{"formula": "Pb2SSe2Sn2Te", "sg": "Pmmm, #47", "xc": "r2SCAN+rVV10", "mean atomic volume [Å^3/atom]": 28}
{"formula": "AuCdCs2I", "sg": "P4/nmm, #129", "case": "pressure: 8 GPa", "xc": "GGA-PBEsol", "mean atomic volume [Å^3/atom]": 30}
{"formula": "hexagonal FeTe", "xc": "r2SCAN-L", "remark": "doubtful", "mean atomic volume [Å^3/atom]": 19, "observed": "volume = 17.67 Å³/atom (diffraction)"}
{"formula": "Ga2SbBi", "sg": "I-42d", "xc": "r²SCAN", "mean atomic volume [Å^3/atom]": 30}